First-principles data

compound  symmetry  case  experiment  method  formation energy [eV/atom]
monoclinic CsAg<sub>3</sub>Hg<sub>2</sub>SnAs<sub>4</sub>Te<sub>2</sub>Se<sub>10</sub>  C2  -  -  r2SCAN+rVV10  -0.28
trigonal Ga<sub>3</sub>P<sub>2</sub>Se  P-3m1  -  -  r2SCAN+rVV10  -0.53
Mg8Ni3Mn2O13  P-1  -  -  r2SCAN+U  -2.46
orthorhombic Hf<sub>2</sub>N<sub>2</sub>Te  Immm  -  -  DFT (r2SCAN)  -1.64
tetragonal WO<sub>3</sub> (tungsten trioxide)  P-42<sub>1</sub>c  without spin polarization  WO3 (P21/c): formation enthalpy = -201.45 kcal/mol, or -2.1839 eV/atom (298 K, yellow form)  DFT (r2SCAN)  -2.31
orthorhombic NO<sub>2</sub>F (nitryl fluoride)  Cmcm  -  -  r2SCAN+rVV10  -0.54
monoclinic WO<sub>2</sub> (tungsten dioxide)  P2<sub>1</sub>  -  WO2 (P21/c): formation enthalpy = -589.9 kJ/mol  hybrid DFT (HSE06)  -1.91
orthorhombic cadmium zinc arsenide (Cd<sub>2</sub>ZnAs<sub>6</sub>)  F222  -  -  r2SCAN+rVV10  -0.13
orthorhombic zinc nickel platinum oxide (ZnNiPt<sub>2</sub>O<sub>6</sub>)  Cmmm  -  -  r2SCAN+U  -1.00
rhombohedral Al(NH<sub>3</sub>)Br<sub>3</sub>  R3m  -  Al(NH3)Br3 (phase not stated): formation enthalpy = -177.6 kcal/mol (298 K)  rev-vdW-DF2  -0.84
orthorhombic niobium telluride (NbTe<sub>3</sub>)  Cmcm  -  -  r2SCAN+rVV10  -0.43
orthorhombic lithium titanium vanadium nitride (LiTiVN<sub>3</sub>)  Imm2  -  -  DFT-PBEsol  -1.30
tetragonal In<sub>2</sub>SbTe  P4/mmm  -  -  DFT (r2SCAN)  -0.25
rhombohedral platinum tin sulfide (PtSnS<sub>4</sub>)  R-3m  -  -  r2SCAN+rVV10  -0.47
tetragonal scandium titanium hydride (ScTiH<sub>3</sub>)  P4/nmm  -  -  DFT (LDA)  -0.67
LaGaN2  Pbca  -  -  DFT (r2SCAN)  -1.00
triclinic Li<sub>4</sub>Al<sub>3</sub>Ge<sub>3</sub>Nb<sub>5</sub>O<sub>25</sub>  P1  -  -  DFT (r2SCAN)  -2.56
rhombohedral Ti<sub>7</sub>SiO<sub>16</sub>  R-3  -  -  r2SCANh  -3.05
tetragonal intermetallic LiAu<sub>4</sub>  I4/m  -  -  DFT-PBEsol  -0.26
Ca2LaGa3O8  Pmc21  -  -  hybrid DFT (HSE06)  -2.58
monoclinic barium calcium manganese oxide (Ba<sub>7</sub>Ca<sub>2</sub>Mn<sub>5</sub>O<sub>20</sub>)  C2  -  -  r2SCAN+U  -2.64
triclinic Na<sub>2</sub>B<sub>14</sub>P<sub>2</sub>O<sub>4</sub>N<sub>15</sub>H<sub>3</sub>  P-1  -  -  r2SCAN+rVV10  -1.43
trigonal Ta<sub>3</sub>B<sub>2</sub>S<sub>3</sub>  P3m1  -  -  DFT (r2SCAN)  -1.00
orthorhombic calcium platinum silicide (Ca<sub>2</sub>PtSi)  Cmcm  -  -  hybrid DFT (HSE06)  -0.80